Computed values

- Cd2Hg3Te5 in I-4m2: DFT-PBEsol lattice constant a 4.620 Å, lattice constant c 32.31 Å, density 7.053 g/cm³, mean distance to the nearest neighbour 2.817 Å
- WAs2 in C2/m, +1.6% biaxial strain in the (001) plane: DFT (r2SCAN) lattice constant a 9.223 Å, lattice constant b 3.405 Å, lattice constant c 7.664 Å, density 10.62 g/cm³, mean distance to the nearest neighbour 2.568 Å, shortest distance from As to its first shell of neighbours 2.477 Å [experimental value: WAs2 (C2/m): a = 9.079, b = 3.318, c = 7.692 Å (on the paper's own axes)]
- monoclinic CdClI in #11, ε_[001] = +3.6%, uniaxial: HSE06+D3 lattice constant a 6.790 Å, lattice constant b 4.066 Å, lattice constant c 7.204 Å, density 4.614 g/cm³, mean distance to the nearest neighbour 2.783 Å, shortest distance from Cd to its first shell of neighbours 2.687 Å
- trigonal TiSnS2Se2 in #164: r2SCAN+rVV10 lattice constant a 3.637 Å, lattice constant c 11.98 Å, density 4.703 g/cm³, mean distance to the nearest neighbour 2.569 Å